Calculated properties

formula, symmetry, experiment, functional, shear modulus [GPa], Young's modulus [GPa], Poisson ratio, density [g/cm³], hydrostatic bulk modulus [GPa], universal anisotropy index
Rh2PrGe2, I4/mmm, -, r2SCAN, 71.5, 181, 0.27, 8.94, 130, 0.34
NbTiSi2As2, P4mm, -, r2SCAN, 102, 250, 0.22, 6.02, 148, 0.22
Pd2CaSi, Pnma, -, r2SCAN, 41.9, 111, 0.33, 6.61, 108, 0.27
Sn2BaO3, C2/c, -, r2SCAN, 18.2, 48.0, 0.32, 5.59, 42.5, 0.59
PdP2S6, C2, -, r2SCAN+rVV10, 17.6, 44.0, 0.25, 3.19, 24.7, 5.0
EuNi6S8, R-3, -, r2SCAN, 28.1, 73.5, 0.31, 5.09, 62.7, 0.67
type-I clathrate Si, Pm-3n, "Si (Fd-3m): shear modulus 66.5 GPa, Young's modulus 163 GPa (single crystal, listed for {111} crack plane), Poisson's ratio 0.23 (substrate), bulk modulus 98.8 GPa (300 K); Si (diamond, Fd-3m): density 2.3296 g/cm³ (298 K, X-ray density)", r2SCAN, 49.9, 125, 0.25, 2.03, 82.2, 0.02
Rh2Cu2Ca5O12, P1, -, r2SCAN, 39.4, 104, 0.32, 4.54, 95.7, 1.2
Hg2Cs, Imma, -, r2SCAN, 4.2, 11.2, 0.34, 7.71, 11.4, 1.6
La3RhSn3, C2/m, -, r2SCAN, 27.4, 72.4, 0.32, 7.24, 67.5, 0.38
V4TaSb4, I4/m, -, r2SCAN, 46.9, 109, 0.16, 8.06, 53.7, 1.3
VSbO2F6, P-1, -, r2SCAN+rVV10, 14.7, 34.1, 0.16, 4.13, 15.9, 1.0